LDA gives AlB2P2Sb (P3m1) an orientationally averaged effective hole mass (harmonic average) of 0.293 mₑ. r²SCAN+SOC gives Ga2Se2Te (I41md) a cell volume per atom of 29.2 Å³/atom. In the lab, it shows a volume of 28.26 Å³/atom (diffraction). r²SCAN predicts that V3Al (P4/mmm) (-0.8% biaxial strain in the (100) plane) has a cell volume per atom of 13.6 Å³/atom. HSE06 predicts that CsKPH (P3m1) has a ΔHf of -0.32 eV/atom. PBEsol predicts that SnSiS2Se2 (C2) has a cell volume per atom of 26.4 Å³/atom. r²SCAN predicts that Rb3ZnF6 (P-1) (on the lattice of K3ZnF6) has a calculated Eg of 0.00 eV. HSE12s gives Sc3GaO (P6_3/mmc) a calculated Eg of 0.00 eV. HSE06 predicts that TiV4Mo3 (P4/mmm) (remark: doubtful: it includes the strain energy of another functional's geometry) has a ΔHf of -0.06 eV/atom. LDA predicts that HfWIn4 (F-43m) has a mean density of states in a window of roughly ±0.2 eV centred on EF of 0.799 states/eV per atom. rVV10 gives CdGe2O2Br2 (C2/m) a ΔHf of -1.17 eV/atom. MACE-MPA-0 (machine-learned potential) predicts that InGaV2As4 (Amm2) has a Debye temperature (elastic) of 192.3 K. MACE-MPA-0 (machine-learned potential) predicts that B4AsSb3 (R3m) (remark: without LO-TO splitting) has a maximum zone-center phonon frequency (no LO-TO splitting) of 482 1/cm. LAK predicts that Au2CdSnTe4 (I-42m) (remark: doubtful: it includes the strain energy of another functional's geometry) has a ΔHf of -0.25 eV/atom. PET-OMAD-S+D3(BJ) (machine-learned potential) gives Ag2ZnSnS3Se (Cm) a cell volume per atom of 22.2 Å³/atom. HSE06 predicts that NaLaS2 (R-3m) has a calculated smallest direct gap of 3.883 eV. HSE06 gives Mg2MnRuAl2 (Cmmm) a net magnetic moment μ of 0.60 μB/atom. PBEsol predicts that cubic SrTiO3 (Pm-3m) (+2.25% shear strain between [110] and [001]) has a strain energy of 2.158 meV per atom and a σ_shear of 2.573 GPa. HSE06 predicts that C11b Ti2Pd (-1.5% biaxial strain in the (100) plane) (remark: without LO-TO splitting) has a maximum zone-center phonon frequency (no LO-TO splitting) of 332 1/cm. PET-MAD-S 1.6 (machine-learned potential) predicts that wurtzite GaN (P6_3mc) (+3% biaxial strain in the (10-10) plane, other dimensions held) has a lowest optical-branch frequency at the BZ center (negative for an imaginary mode) of 141.6 1/cm. PBEsol gives BaLa2O2 (I4/mmm) a calculated Eg of 0.00 eV. r²SCAN-L gives Na3AgCl3Br (Pm-3m) (remark: doubtful) an orientationally averaged effective hole mass (harmonic average) of 0.847 mₑ. HSE06 gives YSc2N (R-3m) a lowest optical-branch frequency at the BZ center (negative for an imaginary mode) of 43.69 1/cm. BEEF-vdW predicts that HfNb3N4 (I4/mmm) has a calculated Eg of 0.00 eV. MEAM (force field) predicts that AlN (F-43m) (+3% biaxial strain in the (001) plane) has a strain energy of 7.666 meV per atom and an average in-plane normal stress (+ tensile, − compressive) of 2.966 GPa.